Simulation summary

r2SCAN predicts that Ni3Pt4Sn (I4/mmm) has a calculated band-gap energy of 0.00 eV.
HSE06 gives Ba3Y2O6 (I4/mmm) a calculated band-gap energy of 3.99 eV.
HSE06 gives Zn3WO6 (R3, rhombohedral) a calculated band-gap energy of 4.10 eV.
HSE06 predicts that CuNi(CN)4 (copper tetracyanonickelate) (Cmcm, orthorhombic) has a calculated band-gap energy of 3.83 eV. In the lab, it shows a band gap of 2.7 eV (powder, diffuse reflectance edge).
HSE06+D3 predicts that VSCl (Pmmn, orthorhombic) has a calculated band-gap energy of 1.74 eV.
r2SCAN0 predicts that Ba15CrHf16O48 (I4mm) has a calculated band-gap energy of 5.37 eV.
r2SCAN predicts that Li2BaSe2 (I4/mmm, tetragonal) has a calculated band-gap energy of 2.07 eV.
r2SCAN gives Li2PrGe2 (I4/mmm, tetragonal) (remark: 4f levels left out) a calculated band-gap energy of 0.00 eV.
HSE06 gives Bi2InNbO7 (Imma, orthorhombic) a calculated band-gap energy of 3.10 eV. In experiments on Bi2InNbO7 (Fd-3m), the optical gap is 2.7 eV (powder, diffuse reflectance).
DD-r2SCANH with spin-orbit coupling predicts that BaRh2Si9 (C2/c, monoclinic) has a calculated band-gap energy of 0.24 eV.
G0W0 with spin-orbit coupling predicts that pucherite (bismuth vanadate) has a calculated band-gap energy of 3.87 eV.
HSE06 gives moganite (silica) a calculated band-gap energy of 7.77 eV. When SiO2 (phase not stated) is measured, the band gap is 9.2 eV.
HSE06 gives MgTiN2 (R-3m, rhombohedral) a calculated band-gap energy of 1.28 eV.
HSE06 gives BaAg2In2 (Pnma, orthorhombic) a calculated band-gap energy of 0.00 eV.
HSEsol predicts that In2TeSe2 (I4_1md, tetragonal) has a calculated band-gap energy of 2.18 eV.
HSE06 predicts that MnSI (Pmmn) has a calculated band-gap energy of 0.00 eV.